DFT results

Hf5TiCuTe2 (Amm2) / PET-OMAD-S (machine-learned potential) / B0: 122 GPa
Cu2SnTe2S (Cc) / SevenNet-0 (machine-learned potential) / B0: 48 GPa
Mg2HgZn2Te5 (Imm2) / PBEsol / B0: 42 GPa
Ta4NbAu (Amm2) / SevenNet-l3i5 (machine-learned potential) / B0: 191 GPa
RhPt2Bi4 (C2/m) / PBEsol / B0: 94 GPa
ordered Mg0.5Cd0.5Te0.25Se0.75 (C2) / HSE06 / B0: 46 GPa
ordered ZrSb0.5As0.25P0.25 (P-3m1) / PBEsol / B0: 121 GPa
Cs2IrCl4Br2 (I4/mmm) / MACE-MPA-0 (machine-learned potential) / B0: 8 GPa
TiTaNb2N4 (P4mm) / PET-OMat-S (machine-learned potential) / B0: 292 GPa
V5Cr4Ni (P4/mmm) / PET-OMat-S (machine-learned potential) / B0: 201 GPa
Pt12CoNi2 (I4/m) / SevenNet-l3i5 (machine-learned potential) / B0: 262 GPa
La2CoAuC (P4/mmm) / PET-OMat-S (machine-learned potential) / B0: 90 GPa
Ni3Cu4 (R3m) / PET-OMat-S (machine-learned potential) / B0: 169 GPa
CsPdTe (C2/m) / PBEsol / B0: 14 GPa
Pu4As3P (Pm-3m) / PBEsol / B0: 84 GPa
galaxite (manganese aluminate) / r²SCAN (remark: not the ground state; doubtful: two programs disagree under PBEsol) / B0: 203 GPa [experimental value: bulk modulus 200 GPa (single crystal, Brillouin scattering)]